InS [P6₃mc] by PET-OMat-S (machine-learned potential) -> E_form -0.31 eV/atom [lab value: InS (Pnnm): formation enthalpy -140 kJ/mol (298 K, thermochemical tables)]
Ti₂CuAl [P4/mmm] by GGA-PBEsol (remark: doubtful: it includes the strain energy of another functional's geometry) -> E_form -0.24 eV/atom
Ge₂ZrSiO₆ [Pmm2] by GGA-PBEsol -> E_form -2.11 eV/atom
AgAuAl [R3m] by SevenNet-l3i5 (machine-learned potential) -> E_form -0.16 eV/atom
Ge₂SbBiTe₅ [P3m1] by SCAN (remark: doubtful: it includes the strain energy of another functional's geometry) -> E_form -0.08 eV/atom
Ag₈Cu₃Cr₂O₁₀ [Cm] by PBE+U -> E_form -0.71 eV/atom
WHf3S8 [Imm2] by DFT-LDA (remark: doubtful: it includes the strain energy of another functional's geometry) -> E_form -1.41 eV/atom
Al₂NP [P3m1] by PET-OMat-S (machine-learned potential) -> E_form -0.71 eV/atom
Ta₅TiC₆ [Pmmm] by PET-MAD-S 1.6 (machine-learned potential) -> E_form -0.81 eV/atom
ZnCuO₂ [P4mm] by rev-vdW-DF2 -> E_form -0.86 eV/atom
WSb₂ [Pnnm] by DFT-LDA -> E_form 0.43 eV/atom
BiRuTi₂O₆ [R3] by DFT-LDA (remark: doubtful: it includes the strain energy of another functional's geometry) -> E_form -2.22 eV/atom